Computed values

r2SCAN meta-GGA gives ZnAl2O4 spinel (Fd-3m) a ρ of 4.62 g/cm^3, an energy relative to competing phases of -66 meV/atom and a cohesive energy of the solid of 5.75 eV/atom. In experiments on it, the density is 4.58 g/cm³ (spinel).
r2SCAN meta-GGA predicts that Sc5ZrCu4 (P4mm) (remark: the magnetic order is undecided) has a max. atomic moment of 0.25 Bohr magnetons, a saturation magnetisation μ_0M_s of 0.05 T, an absolute spin polarisation at the Fermi level of 5 % and a ferromagnetic stabilization energy relative to the lowest competing magnetic order of 0.0 meV per magnetic atom.
r2SCAN+rVV10 predicts that the (111) surface of NiGaSn (F-43m) (no spin) has a surface energy per unit area of 1.22 J m⁻².
r2SCAN meta-GGA gives Ca2BiVO6 (calcium bismuth vanadium oxide) (Cmc21) a compression modulus of 69 GPa.
r2SCAN meta-GGA predicts that intermetallic LaCr4Al8 (I4/mmm) has a net magnetization of 0.00 μB per atom.
r2SCAN+rVV10 gives BaCuSb (barium copper antimonide) (P63/mmc) a modulus of elasticity in shear of 34 GPa and a Young's modulus of 83 GPa.
r2SCAN meta-GGA gives Sc2AlHf2N3 (scandium aluminum hafnium nitride) (P63/mmc) a calculated E_gap of 0.00 eV.
the study of a defect in DD-RSH-CAM (with r2SCAN+rVV10's lattice and size correction) predicts that an interstitial calcium atom in Ga2GeI8 (C2/m) has a donor ionisation energy EC − ED calculated with DD-RSH-CAM of 1.36 eV and a deepest defect level from the nearest band edge (DD-RSH-CAM) of 1.36 eV.
HSE06 hybrid DFT gives K2SrCdSb2 (potassium strontium cadmium antimonide) (Pmc21) a calculated direct band gap of 0.87 eV and a calculated fundamental gap including spin–orbit effects of 0.68 eV.
HSE06 hybrid DFT gives beta-MgMoO4 (C2/m) a calculated E_gap of 5.39 eV. In the lab, it shows a band gap of 4.97 eV (single crystal, optical absorption edge).
r2SCAN+rVV10 predicts that the (101) surface of CuCd2GaTe4 (I-4) (remark: may be polar) has a surface energy per unit area of 0.60 J m⁻².
r2SCAN meta-GGA gives C49 ZrSi2 (face: (0 1 0), rich: Si) a surface energy of the most stable (010) termination in the Si-rich limit of 1.62 J m⁻² and a work function of the energetically preferred (010) termination in the silicon-rich limit of 4.40 eV.
r2SCAN meta-GGA predicts that an interstitial oxygen atom in HfZrN2 (hafnium zirconium nitride) (R-3m) has an Eb of one added O atom of 0.93 eV, a volume change on inserting one O atom of 11.3 Å³ and a net spin moment change of the simulation cell after inserting one oxygen atom of 0.00 Bohr magnetons.
r2SCAN+rVV10 gives the (102) surface of AgMg2GaS4 (I-42m) a surface energy per unit area of 0.72 J m⁻².
r2SCAN+rVV10 gives the (010) surface of ZnTaO4 (zinc tantalum oxide) (P-1) a semi-local DFT electron affinity (EA) of 3.58 eV and a depth of the valence band maximum below the vacuum level in semilocal DFT of 6.73 eV.
r2SCAN+U predicts that Na2Cu5Si4O14 (P-1) has a ρ of 3.94 g/cm^3 and an energy relative to competing phases of 13 meV/atom.